Computed values

compound; symmetry; case; expt.; method; remark; result
AlSiGeTaO8; I-4m2; (001) in-plane biaxial strain of +0.5%; -; LDA; -; "energy relative to the unstrained structure 0.587 meV atom⁻¹; average in-plane stress (tensile positive) 2.259 GPa"
Nb2TaTi3C6; P-6m2; -; -; PET-OMat-S (machine-learned potential); -; lowest zone-center optical phonon frequency (negative if imaginary) -198.7 cm⁻¹
zinc-blende CdS; F-43m; -; "CdS (P63mc): hole mass = 0.8 m_e (density-of-states), Young's modulus = 42 GPa; CdS (hexagonal, P63mc): shear modulus = 15 GPa (polycrystal, 293 K)"; LDA; -; "harmonic average of the effective mass of holes over crystal directions 0.253 m_e; G_VRH 18.58 GPa; Hill Young's modulus EH 51.10 GPa; elastic tensor component C11 81.68 GPa; elastic tensor component C12 61.25 GPa"
Zn2HfSnO6; R3; -; -; PBE0@PBE; -; calculated Eg^dir 5.340 eV
VNbCN; R3m; -2.4% biaxial strain in the (0001) plane, other dimensions held; -; r²SCAN+rVV10; -; "N(E) within ~0.2 eV of EF 0.393 states/eV per atom; Fermi velocity averaged over the Fermi surface 4.948 10⁵ m/s"
PtNi; Pm-3m; constrained to the NiHg lattice; -; PBEsol; doubtful; Fermi velocity averaged over the Fermi surface 2.313 10⁵ m/s
RuV2TiO6; R3; -; -; PBEsol; -; "N(E) within ~0.2 eV of EF 0.482 states/eV per atom; spin polarisation near the Fermi level 72.32 %; maximum local spin moment 1.661 Bohr magnetons"
RuSmSi; P4/nmm; (001) in-plane biaxial strain of +2.4%, no out-of-plane cell relaxation; -; LDA (VWN); -; "N(E) within ~0.2 eV of EF 4.612 states/eV per atom; spin polarisation near the Fermi level 92.98 %; maximum local spin moment 5.647 Bohr magnetons"
CrBC; R-3m; -; -; PET-OMat-S (machine-learned potential); doubtful: it includes the strain energy of another functional's geometry; E_f 0.34 eV per atom
Pb3Ge2Si; P3m1; under 1.5 GPa; -; LDA; -; volume 28.0 A^3/atom
BeCd2Se2Te; P3m1; -; -; PBE; -; "crystallographic density Dx 5.253 g/cm³; avg. NN distance rNN 2.494 Å; a-axis length 4.248 Å; c 10.51 Å; average Be-site bond length (4 nearest neighbors) 2.477 Å"
WSeTe; P-6m2; -; -; PW91; -; calculated Eg^dir 0.640 eV
TaBiBa2O6; Pmm2; -; -; PET-OMAD-S (machine-learned potential); -; volume 17.4 A^3/atom
BiKO2; R-3m; -; -; PBE; -; CBM effective mass 0.35 m_e
Cd2ReDy4Li; R-3m; -; -; PBEsol; -; E_f -0.06 eV per atom
hexagonal CoMnGe; P63/mmc; -; a = 4.067, c = 5.284 Å (neutron diffraction); PBE; -; "a-axis length 4.080 Å; c 5.124 Å; crystallographic density Dx 8.384 g/cm³; avg. NN distance rNN 2.425 Å; min. Mn–1NN distance 2.562 Å; longest Mn bond length in the first coordination shell 2.682 Å"
In2TeSe; -; isolated sheet; -; PET-OMAD-S (machine-learned potential); -; average in-plane Young's modulus Y2D 40.60 N/m
GaScO3; R32; -; -; revPBE; -; volume 11.3 A^3/atom
AuSbSSe; R3m; -; -; PBEsol; -; volume 28.1 A^3/atom
TiWS4; Imma; under 5 GPa; -; PBEsol; -; calculated band gap 0.00 eV
GeBi2Te4; I-4m2; -; GeBi2Te4 (R-3m): formation enthalpy = -149.8 kJ/mol (powder, 298 K, EMF of concentration cells); PBEsol; -; E_f -0.05 eV per atom
AgAuPt2; P2/m; -; -; AM05; -; "N(E) within ~0.2 eV of EF 0.491 states/eV per atom; Fermi velocity averaged over the Fermi surface 6.230 10⁵ m/s"
B7N6P; I-4m2; -; -; PBE; -; N(E) within ~0.4 eV of EF 0.026 states/eV per atom
As2Se3; -; sheet, +2.4% biaxial strain in its plane; -; LDA; without LO-TO splitting; highest optical phonon frequency at Γ 293 cm⁻¹